First-principles data

Formula	Symmetry	Functional	Theoretical bandgap energy [eV]	lab value
CsIn(OH)4	C2	HSE06	5.15	-
LaF3	R-3c	HSE06	8.79	LaF3 (P-3c1): band gap = 10.0 eV (approximate value)
V4MoO13	Pm	HSE06	2.76	-
BiBO3	R-3c	HSE06	3.72	-
Y2IrH2	I4/mmm	PBEsol	0.00	-
full-Heusler ScPt2Sn	-	PBEsol	0.00	-
Ga2GeO5	C2/m	HSE06	4.61	-
ThGeTe	P4/nmm	r²SCAN+rVV10	0.00	-
InNbO4	P2/c	evGW0	5.31	-
NaSr4TlN2	R-3m	r²SCAN+rVV10	0.00	-
NaIOF2	Cmc2_1	DD-r²SCANH with spin-orbit coupling	5.70	-
SrB2S4	I422	HSE06	3.50	-
Ca2GaSeBr5	P3m1	DD-RSH-CAM with spin-orbit coupling	3.35	-
CaCrO4	I4_1/amd	HSE06	3.70	-
TlCuI2	I4/mcm	HSE06	1.50	-
pyrochlore Sn2Nb2O7	-	HSE06	1.57	band gap = 2.22 eV (pyrochlore, cubic, powder, UV-vis diffuse reflectance)
beta-Mg3As2	P-3m1	r²SCAN+rVV10	1.38	Mg3As2 (cubic, Ia-3): band gap = 2.6 eV
Cd2Ta2O6Se	Fd-3m	HSE06	4.66	-
Ca(OH)2	P-3m1	an optimally tuned hybrid	8.24	-
PtInAl	P4/nmm	r2SCAN	0.00	-
Tl2SbF5	P4mm	G0W0 with spin-orbit coupling	6.11	-
Mg2TiO4	Cmmm	GW (G0W0 from r²SCAN)	5.48	-
LaHgI5	C2/m	HSE06+D3	2.16	-
SrCaInN	Cmcm	PBEsol	0.00	-